Computed values

Task: estimate the PET-OMat-S (machine-learned potential) result for a nanosheet of aluminium monosulfide.
Answer: in-plane ⟨Y_2D⟩ 35.49 N/m

Q: What does PET-OMat-S (machine-learned potential) give for IrPtNi6Si8 (Pm)?
A: The frequency of the lowest Γ-point optical mode (negative values denote imaginary frequencies) is 74.07 cm-1.

Q: What does GW (G₀W₀@PBE) give for Sb2SSeTe (R3m) (+1.5% biaxial strain in the (0001) plane)?
A: The calculated minimum direct band gap is 0.549 eV.

Task: estimate the DFT-PBE result for sudburyite (palladium monoantimonide) (+4.5% biaxial strain in the (10-10) plane, other dimensions held).
Answer: frequency of the lowest Γ-point optical mode (negative values denote imaginary frequencies) 55.59 cm-1

Task: estimate the DFT-PBE result for VNbO₄ (Pmma, #51).
Answer: formation energy per atom -2.41 eV per atom

Task: estimate the DFT (LDA) result for KSc₃VP₄ (P4̄3m, #215) (-2.4% biaxial strain in the (001) plane).
Answer: density of states within about 0.2 eV of the Fermi energy 1.088 states/eV per atom, elastic strain energy 5.487 meV/atom and avg. in-plane stress (+ = tension) -1.465 GPa

Task: estimate the DFT-PBE result for Ca₂MgMn₃ (Ama2, #40).
Answer: formation energy per atom 0.32 eV per atom

Q: What does PBE+D3(BJ) give for NbS2 (P-3m1)?
A: The frequency of the lowest Γ-point optical mode (negative values denote imaginary frequencies) is 232.7 cm-1.

Task: estimate the DFT-r2SCAN result for cadmium(II) selenide (P6₃/mmc, #194).
Answer: frequency of the lowest Γ-point optical mode (negative values denote imaginary frequencies) 57.17 cm-1

Q: What does DFT-PBE give for Mg₂HgZn₂O₅ (R3m, #160)?
A: The formation energy per atom is -1.64 eV per atom.

Task: estimate the DFT-PBE result for RuPt₂Ni (P4/mmm, #123) (-3.6% uniaxial strain along [110]).
Answer: calculated VBM–CBM gap 0.00 eV

Q: What does PET-OMat-S (machine-learned potential) give for Co2NiSi6 (I4/mmm) (remark: without LO-TO splitting)?
A: The maximum zone-center phonon frequency (no LO-TO splitting) is 385 cm-1.

Task: estimate the DFT-PBEsol result for TiNbCN (R3m, #160).
Answer: formation energy per atom -1.23 eV per atom

Task: estimate the DFT (LDA) result for GaAl₃P₃As (R3m, #160).
Answer: conduction-band effective mass 0.33 m_e

Q: What does DFT-PBE give for ordered In₀.₅Al₀.₅N (P3m1, #156)?
A: The calculated minimum direct band gap is 1.022 eV.
Experimentally, In0.5Al0.5N (alloy, wurtzite, P63mc) has an optical gap of 2.56 eV (film, sputtered on sapphire, degenerate n-type 10^20-10^21 cm-3, Burstein-Moss shifted).

Task: estimate the DFT-PBE result for zirconium(IV) silicate (P4̄2₁m, #113).
Answer: bulk elastic modulus 209 GPa
Experimentally, ZrSiO4 (zircon, I41/amd) has a bulk modulus of 233.3 GPa (293 K, resonant ultrasound spectroscopy).